Simulation summary

Within rev-vdW-DF2, ZrS2 (zirconium disulphide) (space group R-3m) ((0001) in-plane biaxial strain of -3%) is found to have a mean atomic volume of 22.1 Å^3/atom.
In2CuGa3O6 (space group C2/m) ((001) in-plane biaxial strain of +3%) was studied in HSE06 hybrid DFT (remark: doubtful: this method may have relaxed the cell to another structure than the given one), where its mean atomic volume equals 12.7 Å^3/atom.
Within HSE06+D3(BJ), Ti3Sn2S5Se5 (space group P3m1) (at a pressure of 8 GPa) is found to have a mean atomic volume of 18.4 Å^3/atom.
Within PET-MAD-S 1.6 (machine-learned potential), Mg2ZnBi2 (space group P3m1) is found to have a mean atomic volume of 26.5 Å^3/atom.
ScGa2 (space group Cmcm) was studied in HSEsol, where its mean atomic volume equals 17.9 Å^3/atom. As measured, ScGa2 (Imma) has a volume of 18.06 Å³/atom (diffraction).
ordered Mg0.25Cd0.5Hg0.25Te (space group Pm) (at a pressure of 6 GPa) was studied in PBE0, where its mean atomic volume equals 30.8 Å^3/atom.
Within HSE06 hybrid DFT, GaAl2PAs2 (space group P3m1) ((0001) in-plane biaxial strain of +1.2%) is found to have a mean atomic volume of 22.4 Å^3/atom.
K2Li2ZrSe4 (space group C2/m) was studied in DFT (PBEsol), where its mean atomic volume equals 23.7 Å^3/atom.